When Mg2Y2Cu (Ibam) is calculated with DFT (r2SCAN), the cell volume per atom is 24 Å³/atom.
We ran DFT (r2SCAN) on cubic Cu3Fe4LuO12 (#204) (remark: doubtful) and found that its lattice constant a is 7.265 Å. In the lab, it shows a = 7.303 Å (300 K, diffraction).
We ran HSE12s on a thin film exposing the (100) face of IrLa3 (ca. 11 Å thick) and found that its average DOS within approximately ±0.2 eV of the Fermi level is 1.075 states/eV per atom.
When a two-dimensional crystal of monoclinic Pd2GeO6 (#12) (number of layers: 2) is calculated with DFT (PBEsol), the calculated minimum direct band gap is 1.642 eV.
We ran DFT (LDA) on a nitrogen-on-oxygen substitution (NO) (site 2 of 3) in orthorhombic TeO2 (#46) (on 1 of 32 sublattice sites) and found that its total magnetic moment per cell is 0.999 Bohr magnetons and its maximum spin magnetic moment on a single atom is 0.130 Bohr magnetons.
When Hf3SSe5 (Cm) is calculated with HSE06+D3, the calculated electronic band gap is 1.3 eV.
When monoclinic Pb4SSeTe2 (#8) is calculated with vdW-DF3-opt1 (remark: doubtful: it includes the strain energy of another functional's geometry), the formation enthalpy is -0.5 eV atom⁻¹.
We ran hybrid DFT (HSE06) on a neutral hydrogen interstitial (H_i) in trigonal PdIrBaO6 (#149) (supercell size: 27 atoms) and found that its calculated maximum bandgap in the neighbourhood of the Fermi energy is 1.244 eV, its calculated HOMO-LUMO energy gap ΔEHL is 1.244 eV, its total magnetic moment per cell is 8 Bohr magnetons and its maximum spin magnetic moment on a single atom is 1.322 Bohr magnetons.
When tetragonal Ga3Rh2Ru (#123) is calculated with DFT (PBEsol), the lowest zone-center optical phonon frequency (negative if imaginary) is 83.12 cm⁻¹.
We ran hybrid DFT (HSE06) on a neutral Ru vacancy (site 2 of 3) in Sc4Ru3Pd (P4/mmm) (32-atom cell, from the pure elements) (remark: doubtful: it includes the strain energy of another functional's geometry) and found that its ΔEf is 1.2 eV.
We ran HISS+SOC on a (110) slab of cubic InCuCoNb (#216) (6.5 Å thick film) (remark: doubtful) and found that its WF is 4.7 eV.
We ran hybrid DFT (HSE06) on a (11-20) slab of rhombohedral CrAuTe2 (#166) (9.9 Å thick film) and found that its maximum spin magnetic moment on a single atom is 3.685 Bohr magnetons.
We ran DFT (r2SCAN) on Hf substituting for Ta (site 1 of 3) in Ta6MoC7 (C2/m) (1 in 18) and found that its lattice constant a is 10.47 Å, its lattice constant b is 3.145 Å, its length of lattice vector c is 9.462 Å, its ⟨dNN⟩ (dopant site, 6-fold coordination) is 2.257 Å and its change in average atomic volume is 0.501 %.
When the (110) surface of IrRhZnGa (F-43m) (6.3 Å film) is calculated with rev-vdW-DF2, the average DOS within approximately ±0.2 eV of the Fermi level is 0.580 states/eV per atom.
We ran SCAN+rVV10 on trigonal CrMgCs2H6 (#164) and found that its calculated electronic band gap is 0.6 eV.
We ran DFT (r2SCAN) on a neutral Cd vacancy (next to 2 S and 2 Se) in MgCd3S3Se (Cm) (48-atom cell) and found that its total magnetic moment per cell is 1.989 Bohr magnetons and its maximum spin magnetic moment on a single atom is 0.368 Bohr magnetons.
When a (010) slab of monoclinic PbLi2O3 (#15) (9.3 Å thick film) is calculated with hybrid DFT (HSE06), the electron affinity (EA) is 3.6 eV.
We ran DFT (PBEsol) on hexagonal AlCuCe (#189) and found that its cell volume per atom is 19 Å³/atom.
When a (010) slab of monoclinic Ga2InBAs4 (#8) (7.8 Å thick film) is calculated with DFT (PBEsol), the electron affinity (EA) is 4.2 eV.
We ran hybrid DFT (HSE06) on an oxygen-on-nitrogen substitution (ON) in trigonal Ti6N (#162) (on 1 of 4 sublattice sites) and found that its average DOS within approximately ±0.4 eV of the Fermi level is 0.460 states/eV per atom.
When a neutral Si vacancy in ZrSiC2 (P3m1) (36-atom cell, from the pure elements) is calculated with PET-OMat-S (machine-learned potential), the ΔEf is 5.7 eV.
We ran DFT (r2SCAN) on the (010) surface of Pd2PtGe2 (Cmc21) (6.8 Å film) and found that its average nearest-neighbor distance is 2.460 Å, its film thickness measured between the outermost atomic centers is 5.625 Å and its shortest interatomic distance is 2.426 Å.
When K4AgAuBr10 (P4mm) is calculated with LAK (remark: doubtful: it includes the strain energy of another functional's geometry), the energy relative to the composition-weighted average of K2AgBr5 and K2AuBr5 in their I4mm forms is -1.021 meV per atom.
We ran DFT (PBEsol) on a (0001) slab of rhombohedral Ir (#166) (13.3 Å thick film) and found that its average DOS within approximately ±0.2 eV of the Fermi level is 1.214 states/eV per atom.
We ran PET-OMat-S (machine-learned potential) on a (100) slab of tetragonal Ni2CeGe2 (#139) (4.1 Å thick film) and found that its surface formation energy is 1.1 J/m^2.
When a (001) slab of tetragonal CrBr2 (#136) (5.6 Å thick film) is calculated with hybrid DFT (HSE06), the maximum spin magnetic moment on a single atom is 3.873 Bohr magnetons.
When monoclinic Sn5Co2Lu2La2 (#8) is calculated with PET-OMat-S (machine-learned potential), the formation enthalpy is -0.6 eV atom⁻¹.
When a (010) slab of orthorhombic Co2CuSrF8 (#65) (10.8 Å thick film) is calculated with PBEsol+U, the maximum spin magnetic moment on a single atom is 2.795 Bohr magnetons.
When a neutral vacant copper site (VCu) in hexagonal CuPdLa2Ge2 (#187) (supercell size: 24 atoms) is calculated with DFT (r2SCAN), the average DOS within approximately ±0.4 eV of the Fermi level is 0.555 states/eV per atom.
We ran hybrid DFT (HSE06) on the (110) surface of Mg2NiAg (P4/mmm) (15.2 Å film) (remark: doubtful: it includes the strain energy of another functional's geometry) and found that its surface formation energy is 1.1 J/m^2.
When an indium-on-antimony substitution (In_Sb) in trigonal VZr6Sb2 (#157) (on 1 of 6 sublattice sites) is calculated with PBEsol+DMFT, the maximum long-time d-shell magnetic moment in the paramagnetic phase is 0.256 Bohr magnetons and the largest instantaneous d-electron local moment is 1.925 Bohr magnetons.
We ran DFT (PBEsol) on orthorhombic Ti4PbCaBa2O12 (#42) (remark: doubtful) and found that its harmonic mean of the directional hole effective masses is 1.400 m_e.